DFT results

diamond cubic silicon
functional: PBEsol
remark: without LO-TO splitting
highest optical phonon frequency at Γ: 509 cm-1
measured: highest zone-centre phonon = 15.56 THz (diamond, Raman spectroscopy)

Ga1 O8 Sc3 Zn2 (space group Cm)
functional: SevenNet-l3i5 (machine-learned potential)
remark: without LO-TO splitting
highest optical phonon frequency at Γ: 677 cm-1

Cu2 N2 Zr1 (space group P-3m1)
functional: PET-OMAD-S (machine-learned potential)
remark: without LO-TO splitting
highest optical phonon frequency at Γ: 478 cm-1

Rb2NaBiCl6 (space group P4/mmm)
functional: PET-MAD-S 1.6 (machine-learned potential)
remark: without LO-TO splitting
highest optical phonon frequency at Γ: 264 cm-1

ordered Sn₀.₂₅Si₀.₇₅ (space group Pm), on the lattice of GeSi3
functional: SevenNet-l3i5 (machine-learned potential)
remark: without LO-TO splitting
highest optical phonon frequency at Γ: 524 cm-1

lead zirconate (PbZrO₃) (space group Amm2), +0.75% uniaxial strain along [010]
functional: PBEsol
remark: without LO-TO splitting
highest optical phonon frequency at Γ: 549 cm-1

Ag2 H1 (space group P-3m1)
functional: SevenNet-0 (machine-learned potential)
remark: without LO-TO splitting
highest optical phonon frequency at Γ: 145 cm-1

Co1 Mo2 (space group Fm-3m)
functional: PET-OMat-S (machine-learned potential)
remark: without LO-TO splitting
highest optical phonon frequency at Γ: 177 cm-1

ordered Sc₀.₅In₀.₅N (space group C2/m), +0.75% shear strain between [001] and [010]
functional: PBEsol
remark: without LO-TO splitting
highest optical phonon frequency at Γ: 583 cm-1

ZrS2 (space group P-3m1)
functional: LDA
remark: without LO-TO splitting
highest optical phonon frequency at Γ: 326 cm-1
measured: highest zone-centre phonon = 335 cm⁻¹ (Raman at room temperature)

PbSiGe2 (space group R3m)
functional: PET-MAD-S 1.6 (machine-learned potential)
remark: without LO-TO splitting
highest optical phonon frequency at Γ: 371 cm-1

tin dioxide (SnO₂) (space group P4₂/nmc)
functional: BLYP
remark: without LO-TO splitting
highest optical phonon frequency at Γ: 643 cm-1
measured: SnO2 (rutile, P42/mnm): highest zone-centre phonon = 779.2 cm⁻¹ (powder, Raman)

ordered InSe₀.₆₂₅S₀.₃₇₅ (space group Cm)
functional: PET-OMat-S+D3(BJ) (machine-learned potential)
remark: without LO-TO splitting
highest optical phonon frequency at Γ: 277 cm-1

ZrCd2 (space group Fd-3m)
functional: LDA
remark: without LO-TO splitting
highest optical phonon frequency at Γ: 261 cm-1

wurtzite zinc oxide (space group P6₃mc), -1.5% biaxial strain in the (0001) plane
functional: PET-MAD-S 1.6 (machine-learned potential)
remark: without LO-TO splitting
highest optical phonon frequency at Γ: 559 cm-1
measured: unstrained ZnO (P63mc): highest zone-centre phonon = 551.7 cm⁻¹ (single crystal, 10 K, inelastic neutron scattering)

Y4SbO4Cl (space group P2/m)
functional: MACE-MPA-0 (machine-learned potential)
remark: without LO-TO splitting
highest optical phonon frequency at Γ: 413 cm-1